LaAsTe (space group Pnma), (101) surface; r2SCAN+rVV10; γ_surf: 0.84 J m-2
brannerite-type MgO6V2 (space group C2/m), ion: O, by: vacancy, directions: 1; a learned potential (on structures that it relaxed and DFT didn't); ML-potential V_O hopping barrier E_mig for the easiest percolating pathway: 1.02 eV
HMgP (space group P2_1/m); HSE06; formation energy from the elements: -0.43 eV per atom
SrBeF4 (space group I41/a); a hybrid's calculation of manganese's light (HSE06 ΔSCF on r2SCAN+U's structure, scaled to measurement); Eem(Mn²⁺): 2.55 eV
Cr2VBO6 (space group Pnma); r2SCAN; formation energy from the elements: -2.54 eV per atom
Ge2Na3S8Y7(114) surface (space group P1); r2SCAN; γ_surf: 0.63 J m-2
CsO16V7 (space group P-4); r2SCAN; V/N: 14.1 Å^3/atom
B8Er5Rh2 (space group P-3m1); r2SCAN; bulk modulus: 159 GPa
Hg5Cd11P32 (space group P1); r2SCANh; theoretical minimum direct band gap: 1.11 eV; theoretical electronic band gap Eg with SOC included: 1.11 eV; formation energy with respect to competing phases: 12 meV per atom
Ba2Gd2Co6B6Br (space group P4/nmm); r2SCAN; V/N: 15.8 Å^3/atom
RaHf2N3 (space group P-3m1); r2SCAN; V/N: 14.8 Å^3/atom
Ba8Zr3Ta4O24 (space group Cmmm); HSE06; theoretical Eg: 4.09 eV
Cs2AgI3 (space group Pnma), Te on I's site; r2SCAN+rVV10, against HSE06's band edges; donor transition level below the conduction band minimum: 3.23 eV; EA − EV: 1.69 eV; distance of the deepest charge transition level from the closer band edge: 1.69 eV; acceptor PL peak energy: 1.73 eV; classical capture barrier: 1.86 eV
Ba4Cs2CuSi29Zn4(001) surface (space group I-4); r2SCAN; γ_surf: 0.94 J m-2
KS6Sc8Se6 (space group P-3m1); r2SCAN; formation energy from the elements: -2.02 eV per atom
Zr3C2Sb2 (space group R-3m); r2SCAN; theoretical density: 6.52 g/cc; formation energy with respect to competing phases: 39 meV per atom; E_coh per atom: 6.15 eV per atom; total DOS at the Fermi energy: 0.17 per eV per atom